Crystal & Symmetry & experimental value & Method & Volume [Å³ per atom] \\
\hline
ZrP2 & Pnma & volume = 16.69 Å³/atom (diffraction) & DFT-r2SCAN & 16.9 \\
Pt2CuB & Cmcm & - & DFT-r2SCAN & 12.4 \\